[PBEsol] VW₂ [I4/mmm]: cell volume per atom = 14.7 Å³/atom
[PBEsol] FeCo₂Al₄ [I4/mmm]: cell volume per atom = 12.7 Å³/atom
[PBEsol] CO2 [Ibam]: cell volume per atom = 7.8 Å³/atom; vs experiment: CO2 (Pa-3): volume 14.82 Å³/atom (150 K, diffraction)
[PBEsol] ZnPb₂S₃ [Immm]: cell volume per atom = 22.4 Å³/atom
[r2SCAN] Hf₅Hg [P4/mmm]: cell volume per atom = 21.9 Å³/atom
[LDA] Cs₅AuO₂Se [P4/mmm]: cell volume per atom = 34.1 Å³/atom
[r2SCAN] YCuZn [C2/m]: cell volume per atom = 18.5 Å³/atom
[PBEsol] Cr₈MgGa [P-1]: cell volume per atom = 11.9 Å³/atom